Simulation summary

Task: estimate the DFT-PBE result for ordered In₀.₂₅Al₀.₇₅As in P4̄3m, cubic.
Answer: mh* (harmonic average over directions) 0.191 m_0

Q: What does DFT-PBEsol give for CuCrS₂ in R3̄m, rhombohedral (uniaxial strain ε = -3% along [0001])?
A: The mh* (harmonic average over directions) is 0.518 m_0, the max. atomic spin moment ms is 2.827 μB, the energy difference ΔE with respect to the unstrained lattice is 11.60 meV/atom and the uniaxial tensile stress (negative in compression) is -6.887 GPa.
Experimentally, unstrained CuCrS2 (R3m) has an ordered moment of 2.37 μB (for Cr, by neutron diffraction).

Q: What does DFT-PBEsol give for bütschliite K₂CaC₂O₆ (uniaxial strain ε = +1.5% along [11̄00])?
A: The mh* (harmonic average over directions) is 2.231 m_0, the energy difference ΔE with respect to the unstrained lattice is 0.812 meV/atom and the uniaxial tensile stress (negative in compression) is 1.436 GPa.

Task: estimate the mBJ result for Sc₂GeHfO₇ in Cm, monoclinic (remark: doubtful).
Answer: mh* (harmonic average over directions) 3.784 m_0

Q: What does DFT-PBEsol give for HfSn₂SiO₈ in Pmmm, orthorhombic?
A: The mh* (harmonic average over directions) is 2.000 m_0.

Q: What does DFT (LDA) give for Y2InGaO6 in P-6m2 (+2.4% shear strain between [11-20] and [0001])?
A: The mh* (harmonic average over directions) is 1.191 m_0.

Q: What does DFT-r2SCAN give for ordered GaP₀.₅As₀.₅ in Cm, monoclinic?
A: The mh* (harmonic average over directions) is 0.205 m_0.

Q: What does DFT-PBE give for MgZn7S8 in P3m1 (+3% biaxial strain in the (0001) plane)?
A: The mh* (harmonic average over directions) is 0.407 m_0, the energy difference ΔE with respect to the unstrained lattice is 14.20 meV/atom and the mean in-plane normal stress in the tension-positive convention is 3.661 GPa.